Calculated properties

rhombohedral AgBiSe2 in R-3m, +3.6% uniaxial strain along [11-20] | GGA-PBEsol (remark: without LO-TO splitting) | maximum zone-center phonon frequency (no LO-TO splitting) 154 1/cm
copper difluoride, two-dimensional (2D) nanosheet | GGA-PBE | hole effective mass m<sub>h</sub>* harmonically averaged over directions 1.861 m_0 | maximum local spin moment 0.709 Bohr magnetons
cubic perovskite caesium lead triiodide | SCAN | volume per atom 50.5 Å³/atom [lab value: CsPbI3 (Pnma): volume = 44.51 Å³/atom (295 K, diffraction)]
KLiTa<sub>2</sub>S<sub>6</sub> (potassium lithium tantalum sulfide) in R3 | GGA-PBE | ΔH<sub>f</sub> -1.10 eV atom⁻¹
rhombohedral germanium(II) selenide in R3m | GLLB-SC | calculated smallest direct gap 0.847 eV [lab value: GeSe (Pnma): smallest direct gap = 1.15 eV (single crystal, room-temperature absorption)]
ordered In<sub>0.25</sub>Ga<sub>0.75</sub>Te in P3m1, keeping the InGa<sub>3</sub>Se<sub>4</sub> lattice | PET-OMat-S+D3(BJ) (machine-learned potential) (remark: without LO-TO splitting) | maximum zone-center phonon frequency (no LO-TO splitting) 316 1/cm
InGaAl2N4 in P3m1, -1% uniaxial strain along [1-100] | PET-OMAD-S (machine-learned potential) | volume per atom 11.8 Å³/atom
Cd<sub>3</sub>CTe in Pmmm | PBEsol+SOC | density of states within about 0.2 eV of the Fermi energy 0.242 states/eV per atom
ordered Mg<sub>0.5</sub>Zn<sub>0.5</sub>Se in R-3m, -1% [0001] uniaxial strain | WC (remark: doubtful: the gap is so narrow that the bands may be inverted) | hole effective mass m<sub>h</sub>* harmonically averaged over directions 0.545 m_0
YRu<sub>3</sub>Si<sub>2</sub> (yttrium ruthenium silicide) in P6/mmm | PW91 | density of states within about 0.2 eV of the Fermi energy 0.916 states/eV per atom
BaCd<sub>2</sub>P<sub>2</sub> (barium cadmium phosphide) in P-3m1, at p = 6 GPa | PBE+D3(BJ) | conduction-band effective mass 0.34 m_0
Cu-Ag-Ga-Sn compound Cu<sub>4</sub>Ag<sub>2</sub>GaSn in Amm2, -2% equibiaxial strain in (010) | GGA-PBEsol | density of states within about 0.2 eV of the Fermi energy 0.265 states/eV per atom | E<sub>strained</sub> − E<sub>unstrained</sub> 2.158 meV/atom | mean biaxial stress (tension positive) -1.457 GPa